PBE+D3(BJ) gives the point defect P_Se (next to 2 Re and 1 W) in W3ReS6Se2 in Cm (doped with 25% phosphorus) (remark: doubtful) an average DOS within approximately ±0.4 eV of the Fermi level of 0.157 states/eV per atom.

HSE06@PBE gives a (11-20)-oriented GaAl2PAs2 surface in P3m1 (5.9 Å thick film) a theoretical band gap of 0.96 eV.

PBE+D3 gives the neutral point defect V_O (next to 3 Mg and 3 Zn) in Mg2ZnO3 in P-3m1 (24-atom supercell, referenced to the pure elements) (remark: doubtful: it includes the strain energy of another functional's geometry) a defect formation enthalpy ΔHf of 5.54 eV.

PBE gives the (110) surface of MnNiO2 in P4/mmm (6.5 Å film) (remark: not the ground state; doubtful) a surface formation energy of 0.43 J/m2.

revPBE predicts that ScInGeSiO7 in P1 (remark: doubtful: it includes the strain energy of another functional's geometry) has an E_form of -2.16 eV atom⁻¹.

PBE predicts that the point defect N_O in CsAlO2 in Fd-3m (1 in every 16 substituted) has a net μ_spin per cell of 1 μB and a max. atomic spin moment ms of 0.882 μB.

PBEsol predicts that a (110)-oriented GaP surface (3.8 Å thick film) has an ionization energy of 5.59 eV. In experiments on the (110) surface of GaP (F-43m), the ionisation energy is 6.01 eV ((110) face).

HSE06 gives the point defect Sb_Te in ordered CdSe0.5Te0.5 in P3m1 (1 in every 9 substituted) a net μ_spin per cell of 1.001 μB and a max. atomic spin moment ms of 0.208 μB.

r2SCAN gives the neutral point defect V_As (site 2 of 5) in Ga3Al3As5Sb in P3m1 (cell size N_atoms = 48) an average outward breathing displacement of the defect's nearest neighbours of -0.198 Å and a maximum atomic displacement in the host lattice of 0.482 Å.

vdW-DF-cx gives the neutral point defect V_O (next to 1 Si) in ordered HfGe0.5Si0.5O4 in I-4 (24-atom supercell, referenced to the pure elements) (remark: doubtful: it includes the strain energy of another functional's geometry) a defect formation enthalpy ΔHf of 6.22 eV.

vdW-DF gives the (100) surface of CoNi6 in C2/m (5.0 Å film) a magnetic moment of 0.82 Bohr magnetons per atom.

PBEsol predicts that Na4MoWO8 in F-43m (remark: doubtful: it includes the strain energy of another functional's geometry) has an E_form of -2.14 eV atom⁻¹.

PBEsol predicts that the (10-10) surface of HfN in P63/mmc (8.1 Å film) has an avg. NN distance rNN of 2.195 Å, a film thickness t from the outermost nuclear positions of 6.775 Å and a minimum interatomic distance of 2.161 Å.

r2SCANh predicts that ScGaBi2O6 in R3 has a theoretical band gap of 4.15 eV.

PBE+rVV10L gives a (110)-oriented InN surface in F-43m (8.9 Å thick film) (remark: doubtful: it includes the strain energy of another functional's geometry) a surface formation energy of 1.51 J/m2.

PBEsol gives the point defect Ga_Ge (site 3 of 3) in ordered Sn0.25Ge0.375Si0.375 in P3m1 (1 in every 12 substituted) a ΔE_sub of 0.08 eV.